Computed values

| formula | symmetry | case | functional | K0 [GPa] | experiment |
|---|---|---|---|---|---|
| strontium hydride (SrH2) | Fm-3m | - | PBE | 36 | SrH2 (P63/mmc): bulk modulus 42.4 GPa (extrapolated to zero pressure from above about 7 GPa, at room temperature, by x-ray diffraction under compression, on a powder) |
| FeCo2Mn | P4/mmm | - | MEAM (force field) | 197 | - |
| TiPdPtNiSi4 | Pm | 1/1 SL | MACE-MPA-0 (machine-learned potential) | 146 | - |
| ordered In0.25Ga0.25Al0.5As0.25P0.5Sb0.25 | Pm | 1/1 SL | PET-MAD-S 1.6 (machine-learned potential) | 63 | - |